First-principles data

1. KMgCuSe2 (space group P2/c): r2SCAN+SOC theoretical Eg (direct) 2.644 eV
2. alpha-BiB3O6 (space group C2): PBE0 theoretical Eg (direct) 6.580 eV
3. Sc3InN4 (space group I4/mmm), pressure: 4.5 GPa: GW (G0W0 from PBE) theoretical Eg (direct) 1.717 eV
4. Cs2Mg3Zr2S8 (space group P-1): DD-PBE0 theoretical Eg (direct) 3.453 eV
5. SrSe2 (space group C2/c): HSE06 theoretical Eg (direct) 1.543 eV
6. Li2CdSnSe2Te2 (space group C2): HSE06 theoretical Eg (direct) 1.862 eV
7. Y2S2Se (space group Immm), on the lattice of Sc2S2Se: HSEsol theoretical Eg (direct) 2.582 eV
8. AgNCO (space group Cmcm), -0.8% biaxial strain in the (010) plane: LDA (remark: doubtful: it relaxed to a cell whose proportions differ from the given one's by over 8%) theoretical Eg (direct) 2.251 eV
9. CuRhO2 (space group P63/mmc): r2SCAN+rVV10 theoretical Eg (direct) 1.404 eV
10. InGaBAs3 (space group Cm): AM05 theoretical Eg (direct) 0.264 eV
11. Ga3AlAsSb3 (space group Pmm2), -2.4% biaxial strain in the (100) plane: HSE06 theoretical Eg (direct) 1.076 eV, strain energy 12.45 meV atom⁻¹, mean in-plane stress σ∥ (positive = tensile) -3.120 GPa
12. BaSrMgB2O6 (space group Cm): r2SCAN+D3(BJ) theoretical Eg (direct) 5.506 eV
13. RbNa2SbO4 (space group I-42m), +3% (001) biaxial strain, out-of-plane dimension fixed: HISS theoretical Eg (direct) 5.220 eV
14. Mg2CdZnO4 (space group R-3m): HSE06 theoretical Eg (direct) 3.424 eV
15. Li2ClI (space group I-42d), -1.5% biaxial strain parallel to (001): AM05 theoretical Eg (direct) 4.567 eV
16. alpha-tin selenide (space group Pnma), +1.6% strain applied along the [100] axis: evGW@r2SCAN theoretical Eg (direct) 1.405 eV [experimental value: unstrained SnSe (Pnma): smallest direct gap = 1.3 eV (bulk)]
17. trigonal selenium: r2SCAN+D3(BJ)+SOC theoretical Eg (direct) 1.189 eV [experimental value: smallest direct gap = 1.95 eV (at an unstated temperature)]
18. Mg3ZnO4 (space group R-3m): M06-SX theoretical Eg (direct) 5.772 eV
19. Cs2HgTe2 (space group I4/mmm): evGW0@r2SCAN theoretical Eg (direct) 3.652 eV, optical transition energy (median) 6.985 eV
20. Cs4Pt2S2TeSe (space group Cm), at 8 GPa: HSE06 theoretical Eg (direct) 2.252 eV
21. CaPdF6 (space group Fm-3m), +3% (111) biaxial strain, out-of-plane dimension fixed: LDA theoretical Eg (direct) 1.904 eV
22. hexagonal tungsten disilicide (space group P6222), -1% biaxial strain parallel to (10-10): r2SCAN+D3(BJ) (remark: doubtful: the gap is so narrow that the bands may be crossed or inverted) theoretical Eg (direct) 0.779 eV
23. BaZrAs2O8 (space group C2/m), cell parameters taken from BaTiAs2O8: HSE06 theoretical Eg (direct) 5.945 eV
24. Ca2SeTe (space group R-3m): rSCAN theoretical Eg (direct) 2.829 eV